{"formula": "AgCsF₅", "sg": "C2/m, no. 12", "case": "on the lattice of FrAgF5", "xc": "DFT (PBEsol)", "remark": "without LO-TO splitting", "top zone-centre optical mode [1/cm]": 594}
{"formula": "GaInZrHf", "sg": "P4mm, no. 99", "xc": "DFT (PBEsol)", "wavenumber of the lowest-lying optical phonon at the Brillouin zone centre (negative if imaginary) [1/cm]": 88.92, "basal-plane resistivity due to electron-phonon scattering at 300 K [μΩ-cm]": 16.14, "ρ_c (phonon-limited, 300 K) [μΩ-cm]": 58.91, "λ": 0.431, "electron mean free path at 300 K [nm]": 6.494}
{"formula": "MoNi4", "sg": "I4/m", "experimental value": "a = 5.73, c = 3.57 Å (D1a)", "xc": "r2SCAN meta-GGA", "lattice parameter a [Å]": 5.672, "length of lattice vector c [Å]": 3.520, "ρ [g/cm3]": 9.698, "mean nearest-neighbor separation [Å]": 2.507, "average distance between Mo and its 12 nearest neighbours [Å]": 2.524}
{"formula": "Ir₅Fe", "sg": "Cmmm, no. 65", "case": "-1.2% uniaxial strain along [100]", "xc": "r2SCAN meta-GGA", "mean density of states in a window of roughly ±0.4 eV centred on E_F [states/eV per atom]": 0.908, "max. Γ phonon freq. (computed cell) [1/cm]": 215.6, "max. atomic spin moment m_s [Bohr magnetons]": 3.232, "energy relative to the unstrained structure [meV per atom]": 2.389, "longitudinal stress in uniaxial tension (+) or compression (−) [GPa]": -4.419}
{"formula": "epsilon-dititanium nitride", "xc": "HISS", "mean density of states in a window of roughly ±0.4 eV centred on E_F [states/eV per atom]": 0.330, "max. Γ phonon freq. (computed cell) [1/cm]": 667.9}
{"formula": "ScAlN2", "sg": "R-3m", "case": "+1% biaxial strain in the (0001) plane", "xc": "PBEsol on HSE06 bands with spin–orbit coupling", "one-third of the trace of the electron mobility tensor at 300 K [cm²/Vs]": 394.6, "mean electron mobility in the plane of strain at 300 K [cm²/Vs]": 435.8, "electron drift mobility at 300 K, perpendicular to the strain plane [cm²/Vs]": 312.1}
{"formula": "Al₄CN₂O", "sg": "I4̄2m, no. 121", "case": "at 3 GPa", "xc": "TM", "atomic volume [Å³ per atom]": 10.6}
{"formula": "AgGdO", "sg": "P4/nmm, no. 129", "xc": "MACE-MPA-0 (machine-learned potential)", "wavenumber of the lowest-lying optical phonon at the Brillouin zone centre (negative if imaginary) [1/cm]": 53.15}
{"formula": "In₄ZnMgO₈", "sg": "R3m, no. 160", "xc": "PBEsol+U", "theoretical minimum direct band gap [eV]": 1.250}
{"formula": "Cu₄Sr₃BaSb₄", "sg": "C2/m, no. 12", "xc": "r2SCAN meta-GGA", "remark": "without LO-TO splitting", "top zone-centre optical mode [1/cm]": 182}
{"formula": "GaRu₂Sc", "sg": "Fm3̄m, no. 225", "case": "on the lattice of ScCu2Ga", "xc": "r2SCAN meta-GGA", "mean density of states in a window of roughly ±0.2 eV centred on E_F [states/eV per atom]": 1.055, "Fermi velocity averaged over the Fermi surface [10⁵ m/s]": 3.650, "orientationally averaged unscreened plasma frequency [eV]": 5.594, "directionally averaged resistivity–mean free path product [10⁻¹⁶ Ω m²]": 6.536}
{"formula": "GaB3As2PSb", "sg": "Cm", "xc": "DFT (PBEsol)", "remark": "doubtful: the gap is so narrow that the bands may be crossed or inverted", "theoretical minimum direct band gap [eV]": 0.161}
{"formula": "K2Tl3InBr6", "sg": "C2", "xc": "r2SCAN meta-GGA", "max. Γ phonon freq. (computed cell) [1/cm]": 126.2, "mixing enthalpy with respect to Immm KTl₂Br₃ and Immm KIn₂Br₃ [meV per atom]": 0.047}
{"formula": "dimanganese boride", "sg": "I4/mcm, no. 140", "case": "+2% biaxial strain in the (100) plane", "xc": "HSEsol", "remark": "without LO-TO splitting", "top zone-centre optical mode [1/cm]": 640}
{"formula": "Sn₂AgCuSc₂S₆", "sg": "Cm, no. 8", "xc": "HSE06 hybrid DFT", "ρ [g/cm3]": 4.346, "mean nearest-neighbor separation [Å]": 2.445, "lattice parameter a [Å]": 13.71, "cell length b [Å]": 3.785, "length of lattice vector c [Å]": 10.18, "conventional unit-cell parameter β [°]": 91.96}
{"formula": "ZnCo₂HfGe₂", "sg": "P3̄m1, no. 164", "xc": "DFT (PBEsol)", "atomic volume [Å³ per atom]": 13.8}
{"formula": "Nb₂TaSi₃C₆", "sg": "P3m1, no. 156", "xc": "r2SCAN meta-GGA", "mean density of states in a window of roughly ±0.4 eV centred on E_F [states/eV per atom]": 0.297}
{"formula": "HgCdSTe", "sg": "Pmm2, no. 25", "xc": "DFT (PBEsol)", "wavenumber of the lowest-lying optical phonon at the Brillouin zone centre (negative if imaginary) [1/cm]": 13.25}
{"formula": "AlBN₂", "sg": "P4̄m2, no. 115", "case": "-0.75% biaxial strain in the (110) plane", "xc": "HSE06+BSE", "BSE refractive index at 589 nm": 2.250}
{"formula": "CuBa₂N₂", "sg": "I4/mmm, no. 139", "case": "on the lattice of Ca2CuN2", "xc": "rSCAN", "mean density of states in a window of roughly ±0.2 eV centred on E_F [states/eV per atom]": 0.316}
{"formula": "BiPb₂Sr", "sg": "P4/mmm, no. 123", "case": "+0.8% biaxial strain in the (110) plane", "xc": "DFT (PBEsol)", "lattice parameter a [Å]": 4.901, "length of lattice vector c [Å]": 5.147, "ρ [g/cm3]": 9.551, "mean nearest-neighbor separation [Å]": 3.443, "smallest first-neighbour distance of strontium [Å]": 3.443, "maximum distance from Sr to its first-shell neighbors [Å]": 3.554}
{"formula": "AlMg₃B₈", "sg": "P6/mmm, no. 191", "xc": "HSE06 hybrid DFT", "atomic volume [Å³ per atom]": 9.2}
{"formula": "GaAlLi₂I₈", "sg": "C2, no. 5", "case": "-1.5% uniaxial strain along [001]", "xc": "DFT (PBEsol)", "atomic volume [Å³ per atom]": 38.7}
{"formula": "GaIn₃P₃As", "sg": "Cm, no. 8", "case": "-2.4% biaxial strain in the (001) plane", "xc": "GW (G0W0@r²SCAN)", "theoretical minimum direct band gap [eV]": 1.157}
{"formula": "InGa3AsBi3", "sg": "Amm2", "case": "+1% biaxial strain in the (001) plane", "xc": "MACE-MPA-0+D3(BJ) (machine-learned potential)", "energy relative to the unstrained structure [meV per atom]": 0.866, "average in-plane stress (tensile positive) [GPa]": 0.448}
{"formula": "SnSi7", "sg": "P-4m2", "case": "+2.4% biaxial strain in the (001) plane", "xc": "GFN1-xTB (tight binding)", "energy relative to the unstrained structure [meV per atom]": 9.074, "average in-plane stress (tensile positive) [GPa]": 2.579}
{"formula": "RbC₂O₂", "sg": "C2/m, no. 12", "case": "on the lattice of CsC2O2", "xc": "HSE06 hybrid DFT", "theoretical minimum direct band gap [eV]": 4.360}
{"formula": "trichloroborane", "sg": "P6₃/m, no. 176", "case": "at 1 GPa", "experimental value": "BCl3 (P63/m) at ambient pressure: volume = 26.21 Å³/atom (diffraction)", "xc": "HSE06+D3", "atomic volume [Å³ per atom]": 24.9}
{"formula": "HfMg₆O₈", "sg": "Fm3̄m, no. 225", "xc": "AM05", "ΔE_f [eV/atom]": -2.82}
{"formula": "ScYO3", "sg": "R-3", "xc": "HSE06 hybrid DFT", "theoretical minimum direct band gap [eV]": 6.315}
{"formula": "Ba₆S₅Te", "sg": "C2/m, no. 12", "xc": "PET-MAD-S 1.6 (machine-learned potential)", "G_VRH [GPa]": 24.49, "Hill-averaged Young's modulus [GPa]": 61.43, "Poisson's ratio (Hill)": 0.254, "polycrystalline P-wave velocity [km s⁻¹]": 4.092, "shear sound speed (polycrystalline) [km s⁻¹]": 2.349, "Θ_D (elastic) [K]": 238.2}
{"formula": "Ga₂Co", "sg": "P4/mmm, no. 123", "xc": "DFT (PBEsol)", "remark": "without LO-TO splitting", "top zone-centre optical mode [1/cm]": 297}